We ran r2SCAN meta-GGA on PaCo12B6 [R-3m] and found that its maximum local magnetic moment is 1.34 μ_B, its saturation magnetic polarisation J_s is 0.55 T and its Fermi-level spin polarization magnitude is 10 %.

When perovskite YVO3 [Pnma] is calculated with PBE0 (remark: the magnetic order is undecided), the maximum local magnetic moment is 1.51 μ_B. As measured, it has an ordered moment of 1.72 μB (for V, at 10 K, by neutron diffraction, on a single crystal).

We ran r²SCAN+U on Ag2CuFeO4 [P2/m] and found that its maximum local magnetic moment is 3.99 μ_B, its saturation magnetic polarisation J_s is 0.00 T and its energy of the lowest non-ferromagnetic order relative to the ferromagnetic state is -16 meV per magnetic atom.

We ran r2SCAN meta-GGA on FeIr [Pm-3m] and found that its maximum local magnetic moment is 3.35 μ_B, its saturation magnetic polarisation J_s is 0.00 T, its Fermi-level spin polarization magnitude is 0.00 % and its energy of the lowest non-ferromagnetic order relative to the ferromagnetic state is -138 meV per magnetic atom.

When BaSrMo2O6 [P4/mmm] is calculated with r2SCAN meta-GGA, the maximum local magnetic moment is 0.78 μ_B, the saturation magnetic polarisation J_s is 0.00 T, the Fermi-level spin polarization magnitude is 0.00 % and the energy of the lowest non-ferromagnetic order relative to the ferromagnetic state is -112 meV per magnetic atom.

When MgCrVO4 [Imma] is calculated with HSE06 hybrid DFT, the maximum local magnetic moment is 2.45 μ_B, the saturation magnetic polarisation J_s is 0.16 T and the energy of the lowest non-ferromagnetic order relative to the ferromagnetic state is -35 meV per magnetic atom.

We ran r2SCAN meta-GGA on GdVO4 [I41/a] and found that its maximum local magnetic moment is 6.89 μ_B, its saturation magnetic polarisation J_s is 0.00 T and its energy of the lowest non-ferromagnetic order relative to the ferromagnetic state is -1 meV per magnetic atom.

When Ce3S4 [I-43d] is calculated with r2SCAN meta-GGA, the maximum local magnetic moment is 1.16 μ_B, the saturation magnetic polarisation J_s is 0.28 T, the Fermi-level spin polarization magnitude is 95 % and the energy of the lowest non-ferromagnetic order relative to the ferromagnetic state is 24 meV per magnetic atom.

We ran r2SCAN meta-GGA on BaNiN [Pnma] and found that its maximum local magnetic moment is 0.49 μ_B, its saturation magnetic polarisation J_s is 0.00 T, its Fermi-level spin polarization magnitude is 0.00 % and its energy of the lowest non-ferromagnetic order relative to the ferromagnetic state is -23 meV per magnetic atom.

We ran r2SCAN meta-GGA on MnCuAl2 [I4/mmm] and found that its maximum local magnetic moment is 3.08 μ_B, its saturation magnetic polarisation J_s is 0.00 T, its Fermi-level spin polarization magnitude is 0.00 % and its energy of the lowest non-ferromagnetic order relative to the ferromagnetic state is -165 meV per magnetic atom.

We ran r²SCAN+U on Rb2CoCl5 [P4/mmm] and found that its maximum local magnetic moment is 2.12 μ_B, its saturation magnetic polarisation J_s is 0.00 T and its energy of the lowest non-ferromagnetic order relative to the ferromagnetic state is -54 meV per magnetic atom.

We ran r2SCAN meta-GGA on YSc2Sb [Cmcm] and found that its maximum local magnetic moment is 0.37 μ_B, its saturation magnetic polarisation J_s is 0.00 T, its Fermi-level spin polarization magnitude is 0.00 % and its energy of the lowest non-ferromagnetic order relative to the ferromagnetic state is -11 meV per magnetic atom.

We ran r2SCAN meta-GGA on D03 Mn3Si and found that its maximum local magnetic moment is 3.08 μ_B, its saturation magnetic polarisation J_s is 0.26 T, its Fermi-level spin polarization magnitude is 100 % and its energy of the lowest non-ferromagnetic order relative to the ferromagnetic state is -124 meV per magnetic atom. Measurements on Mn3Si (Fm-3m) find an ordered moment of 0.19 μB (single crystal, for Mn, single-crystal neutron diffraction).

When Fe3Pd4 [C2/m] is calculated with r2SCAN meta-GGA, the maximum local magnetic moment is 3.29 μ_B, the saturation magnetic polarisation J_s is 1.26 T, the Fermi-level spin polarization magnitude is 54 % and the energy of the lowest non-ferromagnetic order relative to the ferromagnetic state is 19 meV per magnetic atom.

We ran HSE06 hybrid DFT on Ni6O7 [P1] (remark: the magnetic order is undecided) and found that its maximum local magnetic moment is 1.68 μ_B and its saturation magnetic polarisation J_s is 0.19 T.

We ran r2SCAN meta-GGA on MnIr6Ga5 [Immm] (remark: the magnetic order is undecided) and found that its maximum local magnetic moment is 3.93 μ_B, its saturation magnetic polarisation J_s is 0.00 T, its Fermi-level spin polarization magnitude is 0.00 % and its energy of the lowest non-ferromagnetic order relative to the ferromagnetic state is -3 meV per magnetic atom.

When Cr2SiO4 [Fddd] is calculated with HSE06 hybrid DFT, the maximum local magnetic moment is 3.01 μ_B, the saturation magnetic polarisation J_s is 0.00 T and the energy of the lowest non-ferromagnetic order relative to the ferromagnetic state is -136 meV per magnetic atom.

When SrCuO2(O2) [P-1] is calculated with r²SCAN+U, the maximum local magnetic moment is 0.30 μ_B, the saturation magnetic polarisation J_s is 0.00 T and the energy of the lowest non-ferromagnetic order relative to the ferromagnetic state is -34 meV per magnetic atom.

When Bi3MgO6 [R-3] is calculated with r²SCAN+rVV10, the maximum local magnetic moment is 0.14 μ_B, the saturation magnetic polarisation J_s is 0.08 T, the Fermi-level spin polarization magnitude is 91 % and the energy of the lowest non-ferromagnetic order relative to the ferromagnetic state is 6 meV per magnetic atom.

We ran r²SCAN+U on Cu2FeO4 [Imma] and found that its maximum local magnetic moment is 3.98 μ_B, its saturation magnetic polarisation J_s is 0.00 T and its energy of the lowest non-ferromagnetic order relative to the ferromagnetic state is -35 meV per magnetic atom.

When Ce3Pd5Si [Imma] is calculated with r2SCAN meta-GGA (remark: the magnetic order is undecided), the maximum local magnetic moment is 0.94 μ_B, the saturation magnetic polarisation J_s is 0.06 T, the Fermi-level spin polarization magnitude is 13 % and the energy of the lowest non-ferromagnetic order relative to the ferromagnetic state is -2 meV per magnetic atom.

We ran r²SCAN+U on CsBa2Cr2F11 [I4/mmm] and found that its maximum local magnetic moment is 2.39 μ_B, its saturation magnetic polarisation J_s is 0.00 T and its energy of the lowest non-ferromagnetic order relative to the ferromagnetic state is -10 meV per magnetic atom.

We ran r2SCAN meta-GGA on ZrFe3 [R-3m] and found that its maximum local magnetic moment is 2.63 μ_B, its saturation magnetic polarisation J_s is 1.22 T, its Fermi-level spin polarization magnitude is 15 % and its energy of the lowest non-ferromagnetic order relative to the ferromagnetic state is 79 meV per magnetic atom.

When MnAl3 [I4/mmm] is calculated with revTPSS, the maximum local magnetic moment is 1.86 μ_B, the saturation magnetic polarisation J_s is 0.38 T, the Fermi-level spin polarization magnitude is 33 % and the energy of the lowest non-ferromagnetic order relative to the ferromagnetic state is 14 meV per magnetic atom.